{"compound": "trigonal AgCuAl3", "space_group": "P3m1", "method": "SevenNet-l3i5 (machine-learned potential)", "formation enthalpy [eV/atom]": -0.07}
{"compound": "SrCd3O4", "space_group": "Pm-3m", "method": "DFT (r2SCAN)", "formation enthalpy [eV/atom]": -1.66}
{"compound": "defect chalcopyrite ZnGa2Te4", "space_group": "I-4", "method": "DFT-PBEsol", "formation enthalpy [eV/atom]": -0.33}
{"compound": "rhombohedral InAlO3", "space_group": "R3m", "method": "DFT (r2SCAN)", "remark": "doubtful: it includes the strain energy of another functional's geometry", "formation enthalpy [eV/atom]": -2.52}
{"compound": "antiperovskite Ca3NTl", "method": "vdW-DF-cx", "formation enthalpy [eV/atom]": -0.88}
{"compound": "rhombohedral CsO3Cl", "space_group": "R3m", "method": "PBE+D3", "formation enthalpy [eV/atom]": -0.98, "measured": "formation enthalpy -412 kJ/mol (at 298 K)"}
{"compound": "rhombohedral AlZrC2", "space_group": "R-3m", "method": "PET-OMat-S (machine-learned potential)", "formation enthalpy [eV/atom]": -0.07}
{"compound": "CaZn2Sb2", "space_group": "P-3m1", "method": "rev-vdW-DF2", "remark": "doubtful: it includes the strain energy of another functional's geometry", "formation enthalpy [eV/atom]": -0.45}
{"compound": "trigonal TiNbGe", "space_group": "P3m1", "method": "DFT-PBEsol", "formation enthalpy [eV/atom]": -0.11}
{"compound": "LiPd7", "space_group": "Fm-3m", "method": "DFT-PBE", "formation enthalpy [eV/atom]": -0.16}
{"compound": "wurtzite ZnSe", "method": "DFT-PBE", "formation enthalpy [eV/atom]": -0.70, "measured": "ZnSe (F-43m): formation enthalpy -163 kJ/mol, or -0.845 eV/atom (298 K)"}
{"compound": "cubic NiI", "space_group": "Fm-3m", "method": "DFT-PBE", "formation enthalpy [eV/atom]": 0.22}